YbB2 (P6/mmm): calculated and measured properties

Lattice constant c. In the lab it is 3.732 Å (hexagonal) and 3.732 Å (diffraction). Calculations give 3.837 Å with r2SCAN meta-GGA.

Density. Measurements give 9.47 g/cm³ (hexagonal, theoretical density). Calculations give 9.32 g/cm³ with r2SCAN meta-GGA and 9.31 g/cm³ with DFT (PBE).

Lattice constant a. Measurements give 3.25 Å (hexagonal) and 3.25 Å (AlB2 type). Calculations give 3.228 Å with r2SCAN meta-GGA.

Volume. Experiment gives 11.38 Å³/atom (diffraction). Calculations give 11.58 Å³/atom with DFT (PBE) and 11.56 Å³/atom with r2SCAN meta-GGA.